Simulation summary

ordered MoS0.75Te1.25 (Pm, No. 6), +3% isotropic strain within the (001) plane; PBE+D3(BJ); a 6.263 Å; cell parameter along the b axis 3.437 Å; unit cell dimension c 12.44 Å; mass per unit volume 6.938 g/cm3; average nearest-neighbor distance 2.572 Å; smallest first-neighbour distance of tellurium 2.695 Å
TaReS2Se2 (P-6m2, No. 187); PBE+D3(BJ); formation energy per atom -0.6 eV atom⁻¹
B20 MnSi (P213), +3% uniaxial strain along [110], other dimensions held; DFT (PBEsol); density of states N(E) averaged over approximately E_F ± 0.2 eV 0.688 states/eV per atom; spin polarization P close to the Fermi level -46.84 %; maximum local spin moment 1.078 μB; vs measured: unstrained MnSi (cubic B20, P213): ordered moment 0.4 μB (for Mn, 0 K)
Ba2TiSnO6 (P4/mmm, No. 123), +1.5% isotropic strain within the (110) plane; DFT (PBEsol); a 5.748 Å; unit cell dimension c 4.134 Å; mass per unit volume 6.534 g/cm3; average nearest-neighbor distance 2.180 Å; smallest first-neighbour distance of tin 2.064 Å; longest Sn–X distance (X = first-shell neighbor) 2.113 Å
CaAl2TiO6 (P4/mmm, No. 123); MACE-MPA-0 (machine-learned potential); mean atomic volume 10 Å³/atom
As4SSe3I4 (Pm, No. 6), at the lattice parameters of Sb4SSe3I4; PBEsol+D3(BJ); average electron effective mass 0.27 m_0
Pt2Ge (P6_3/mmc, No. 194); revPBE; density of states N(E) averaged over approximately E_F ± 0.2 eV 0.525 states/eV per atom
CaCdBr4 (P2/m); PET-OMat-S+D3(BJ) (machine-learned potential); formation energy per atom -1.7 eV atom⁻¹
RuVO4 (Cmmm, No. 65); CHGNet 0.3.0 (machine-learned potential) (remark: doubtful: it relaxed to a cell whose proportions differ from the given one's by over 8%); frequency of the lowest Γ-point optical mode (negative values denote imaginary frequencies) 80.55 cm-1
Al8As7Bi (Pmm2, No. 25); PET-OMat-S (machine-learned potential) (remark: without LO-TO splitting); top zone-centre optical mode 373 cm-1
Hf3Si3N8 (Pm, No. 6); DFT (PBE); mean atomic volume 14 Å³/atom
In4PAs2Sb (Amm2, No. 38), -1.6% axial strain in the [010] direction; MACE-MPA-0 (machine-learned potential); mean atomic volume 30 Å³/atom
K5AuCSe (R3m, No. 160); SevenNet-0 (machine-learned potential); mean atomic volume 42 Å³/atom
MgHgS2 (R3m), -0.8% uniaxial strain along [11-20]; PET-MAD-S 1.6 (machine-learned potential) (remark: without LO-TO splitting); top zone-centre optical mode 333 cm-1
Sr2LaRuO6 (R-3, No. 148), -3% isotropic strain within the (11-20) plane; DFT (PBE); total magnetic moment per atom 0.3 μ_B/atom
W2MoSi6 (C2/m), -3% biaxial strain in the (001) plane; PET-OMAD-S (machine-learned potential); E(ε) − E(0) 38.42 meV per atom; mean biaxial stress (tension positive) -16.13 GPa